At the GGA-PBE level, θ-Al2O3 (space group C2/m) shows a shortest center-to-vertex distance in the O coordination polyhedron of 1.771 angstrom and a longest O–neighbour distance in the first coordination sphere of 2.022 angstrom.

According to GGA-PBEsol, ordered Ga0.5Al0.5P0.5As0.5 (space group Pmm2) (ε_[010] = -1.6%, uniaxial) has a m_h* (harmonic average over directions) of 0.213 mₑ, a strain energy of 2.175 meV atom⁻¹ and a uniaxial stress (tension positive) of -1.985 GPa.

At the GGA-PBE level, La1 O6 Sc2 Y1 (space group P-3m1) shows an average electron effective mass of 0.98 mₑ.

At the DFT-LDA level, N7 Nb4 Ta3 (space group C2/m) (pressurized to 6 GPa) shows a volume per atom of 10 Å³ per atom.

According to PBE+D3(BJ), bulk Janus 3R-MoSSe has a lattice parameter a of 3.217 angstrom, a c of 18.46 angstrom, a ρ_calc of 6.232 g/cm3 and a ⟨d_NN⟩ of 2.444 angstrom.

At the PET-OMAD-S (machine-learned potential) level, Pb6 Se7 Zn1 (space group R-3m) (uniaxial [0001] strain of +3.6%, laterally clamped) shows a strain energy of 7.829 meV atom⁻¹ and a uniaxial stress (tension positive) of 2.583 GPa.

According to PBE+D4, ordered GaTe0.25Se0.75 (space group P3m1) (ε_[1-100] = -0.75%, uniaxial) has an average electron effective mass of 0.09 mₑ.

At the GFN1-xTB (tight binding) level, a free-standing 2D crystal of S2 Zr1 (uniaxially strained in-plane by +2.4%, normal to a shortest lattice vector) shows a strain energy of 3.367 meV atom⁻¹ and an in-plane uniaxial stress (+ tensile, − compressive) of 1.077 N/m.

According to GGA-PBE, ordered BaZr0.5Ti0.5O3 (space group P4/mmm) (-3% (001) biaxial strain) has a computed direct band gap of 2.024 eV.

According to GGA-PBEsol, Ti2CoNi3Si6 (space group Amm2) has a formation energy per atom of -0.5 eV per atom.

According to PBE+U, Co1 Mg1 Nb1 O4 (space group P4122) has a maximum spin magnetic moment on a single atom of 2.620 Bohr magnetons.

At the GGA-PBE level, Al1 As3 Ga2 In3 P3 (space group P31m) (+1% (0001) biaxial strain) shows a strain energy of 1.976 meV atom⁻¹ and an avg. in-plane stress (+ = tension) of 1.245 GPa.

At the GGA-PBE level, Lu1 O4 Ta1 (space group P-4m2) shows a formation energy per atom of -3.1 eV per atom.

At the SevenNet-l3i5 (machine-learned potential) level, B1 Si2 Ta6 (space group P-62m) shows a G_VRH of 90.96 GPa, an E_VRH of 238.9 GPa, an elastic stiffness coefficient c11 of 333.1 GPa, an elastic stiffness coefficient c12 of 170.2 GPa, an elastic stiffness coefficient c13 of 153.5 GPa and an elastic stiffness coefficient c33 of 301.7 GPa.

At the DFT-LDA level, Pt2 Si3 V1 (space group Pmc21) (+3% (001) biaxial strain) shows an average DOS within approximately ±0.4 eV of the Fermi level of 0.358 states/eV per atom, a strain energy of 26.52 meV atom⁻¹ and an avg. in-plane stress (+ = tension) of 9.858 GPa.

At the WC level, α-cristobalite SiO2 shows a volume per atom of 13 Å³ per atom. When SiO2 (P41212) is measured, the volume is 14.27 Å³/atom (296 K, diffraction).

At the PET-OMat-S+D3(BJ) (machine-learned potential) level, Hf3ZrSe8 (space group C2/m) (-2.4% biaxial strain in the (100) plane) shows a strain energy of 12.07 meV atom⁻¹ and an avg. in-plane stress (+ = tension) of -3.318 GPa.

At the HSE06@PBE level, O2 Zr1 (space group Pnma) shows a computed direct band gap of 6.248 eV. Experimentally, O2 Zr1 (monoclinic, P21/c) has a smallest direct gap of 5.3 eV (electron energy loss spectroscopy).

At the MACE-MPA-0 (machine-learned potential) level, AgCuSn (space group P3m1) shows a volume per atom of 19 Å³ per atom.

At the SevenNet-l3i5 (machine-learned potential) level, Sr5Zn4Al (space group P4/mmm) shows a K_0 of 24 GPa.

According to GGA-PBEsol, O2 Pb1 S1 Ti1 (space group P4/mmm) (pressurized to 5 GPa) (remark: without LO-TO splitting) has a highest phonon wavenumber at q = 0 (without LO–TO splitting) of 414 cm^-1.

At the PBE+U level, RbGdCdSe3 (space group Cmcm) shows a formation energy per atom of -1.6 eV per atom.

At the PET-OMat-S (machine-learned potential) level, NiAs-type AlP (space group P63/mmc) (+0.5% (0001) biaxial strain) (remark: without LO-TO splitting) shows a highest phonon wavenumber at q = 0 (without LO–TO splitting) of 398 cm^-1.

According to GGA-PBE, As2 Ga7 P4 Sb1 (space group R3m) has a formation energy per atom of -0.3 eV per atom.

According to DFT-LDA, CuPt-ordered Ga0.5Al0.5As has a G_VRH of 44.22 GPa, an E_VRH of 110.6 GPa, a Poisson's ratio (Voigt–Reuss–Hill average) of 0.251, an empirically predicted hardness H_V of 6.677 GPa and a polycrystalline P-wave velocity of 5.377 km/s.

At the PET-OMAD-S (machine-learned potential) level, chalcopyrite AgGaS2 (space group I-42d) (+2% biaxial strain in the (001) plane) shows a volume per atom of 21 Å³ per atom. In the lab, unstrained AgGaS2 (I-42d) shows a volume of 21.15 Å³/atom (diffraction).

At the GGA-PBE level, Al2 La1 O6 Sc1 (space group P3m1) shows a volume per atom of 12 Å³ per atom.

According to LDA+U, Ni1 O4 W1 (space group P2/c) (ε_[100] = +3%, uniaxial) (remark: not the ground state) has a magnetic moment per atom of 0.3 μB per atom.

According to PET-OMat-S (machine-learned potential), Mn1 Zn3 (space group Pm-3m) (remark: not the ground state; without LO-TO splitting) has a highest phonon wavenumber at q = 0 (without LO–TO splitting) of 253 cm^-1.

At the WC level, MgCuBi (space group P4/nmm) shows an average DOS within approximately ±0.2 eV of the Fermi level of 0.195 states/eV per atom.

According to GGA-PBEsol, Pd3IrPt2Ge3 (space group Pm) has an average DOS within approximately ±0.2 eV of the Fermi level of 0.350 states/eV per atom.

At the PET-OMAD-S (machine-learned potential) level, Rb2MoO4 (space group Fd-3m) shows a polycrystalline P-wave velocity of 3.836 km/s, a polycrystalline transverse sound velocity of 2.143 km/s and an elastic-constant Debye temperature T_D of 264.7 K.